DFT results

crystal, symmetry, functional, volume [Å3/atom], experiment
orthorhombic Mn1 O3 Sr1, Pnma, r2SCAN, 12.5, Mn1 O3 Sr1 (P63/mmc): volume = 11.64 Å³/atom (diffraction)
trigonal Na1 Se1 Te1 Y1, P3m1, r²SCAN+rVV10, 28.3, -
cubic Bi2 Cd1 S4, Fd3̄m, r²SCAN+rVV10, 26.6, -
orthorhombic F2 O1 V1, Ima2, PBE, 13.3, -
triclinic Be1 F9 Ni2, P1, r²SCAN+U, 10.3, -
TlVF6, R-3, r2SCAN, 14.9, -
triclinic Br3 Cl4 Mo1 O1 W1, P1, r²SCAN+rVV10, 28.2, -
NaF, Cmcm, r2SCAN, 12.1, "NaF (Fm-3m): volume = 12.49 Å³/atom (341 K, diffraction)"
rhombohedral As1 I3, R3̄, r²SCAN+rVV10, 37.7, volume = 40.19 Å³/atom (diffraction)
orthorhombic B2 O1 Sc1 Ti2, Cmmm, PBE, 10.9, -
tetragonal K1 Pt1 Rh1 Sb2, P4/nmm, r2SCAN, 25.6, -
LaMg, Fd-3m, r2SCAN, 30.2, LaMg (Pm-3m): volume = 31.29 Å³/atom (diffraction)
rhombohedral Ag1 Bi1 Te2, R3̄m, r²SCAN+rVV10, 29.1, Ag1 Bi1 Te2 (P-3m1): volume = 29.89 Å³/atom (diffraction)
beta-CsCoO₂, -, r2SCAN, 18.9, -
trigonal H6 Li2 Mn1 O6, P31c, r²SCAN+rVV10, 7.0, -
Tl2CuFeCl6, Fm-3m, r²SCAN+U+rVV10, 22.9, -